1. DyPtAl (Pnma): r²SCAN C11 172 GPa, C12 90.5 GPa, C13 97.5 GPa, C22 194 GPa, C23 97.9 GPa, C33 177 GPa
2. Ag(C₄H₄N₂)(NO₂) (C2/c): r²SCAN+rVV10 mean atomic volume 10 Å3/atom [measured: volume 10.95 Å³/atom (220 K, diffraction)]
3. Ac4SiS3 (I4/mmm): r²SCAN+rVV10 V_zz at the Si nucleus -0.89 ×10²¹ V/m², electric field gradient asymmetry η at the silicon nucleus 0.00
4. Sr₂LaF₈ (Immm): r²SCAN linear pressure coefficient of E_g -22.1 meV/GPa, calculated dE_g/d ln V 1.63 eV, calculated slope of the minimum direct gap vs. ln(V/V_0) 1.73 eV, slope of ln(magnetic moment) vs. ln(volume) 0.04, bulk modulus B 73.7 GPa
5. Hf₄C₂AsP (P-6m2): r²SCAN V_zz at the P nucleus -0.21 ×10²¹ V/m², electric field gradient asymmetry η at the phosphorus nucleus 0.00
6. Y₂FeIr₄Si₃ (P-4m2), 193Ir Mössbauer spectrum: r²SCAN ⟨δ⟩ relative to Ir metal 0.77 mm/s
7. Hf2Pt (I4/mmm): r²SCAN λ at the reflectance dip 460 nm, reflectance at the dip 50 %
8. CuMg₃₀VO₃₂ (Pmmm): r²SCAN+U mean atoms-in-molecules (AIM) charge on Cu 0.67 e, mean atoms-in-molecules (AIM) charge on Mg 1.74 e, mean atoms-in-molecules (AIM) charge on V 1.87 e, mean atoms-in-molecules (AIM) charge on O -1.71 e